Calculated properties

Task: estimate the r²SCANh result for AlOF (Pmn2_1, no. 31).
Answer: volume 9.3 A^3/atom

Experimentally, Sr2CuO2Br2 (I4/mmm) has a volume of 19.50 Å³/atom (diffraction).
Task: estimate the r2SCAN meta-GGA result for Sr2CuO2Br2 (I4/mmm, no. 139).
Answer: volume 20.3 A^3/atom

Q: What does r²SCAN+rVV10 give for ordered LuIBr0.5Cl1.5 (C2, no. 5)?
A: The volume is 44.2 A^3/atom.

Task: estimate the r2SCAN meta-GGA result for LiMgNi2B2 (P6_222, no. 180) (spin-unpolarized).
Answer: volume 10.1 A^3/atom

Q: What does r²SCAN+rVV10 give for YRhTe (F-43m, no. 216)?
A: The volume is 22.6 A^3/atom.

Task: estimate the r²SCAN+U result for LiCoFeF6 (P312, no. 149).
Answer: volume 11.2 A^3/atom

Task: estimate the r²SCAN+D3 result for LaSb3F12 (Cm, no. 8).
Answer: volume 15.6 A^3/atom

Q: What does r²SCAN+rVV10 give for Ag2ReBr6 (R-3)?
A: The volume is 26.8 A^3/atom.

Q: What does r2SCAN meta-GGA give for RuB3 (P-6m2, no. 187)?
A: The volume is 8.2 A^3/atom.

Task: estimate the r²SCAN+rVV10 result for Hg3TaF6 (P-31m, no. 162).
Answer: volume 16.4 A^3/atom

Task: estimate the r²SCAN+rVV10 result for Ca2CrCl6 (P-1, no. 2).
Answer: volume 25.6 A^3/atom

Task: estimate the r2SCAN meta-GGA result for Li6LuP3 (P-3m1).
Answer: volume 15.6 A^3/atom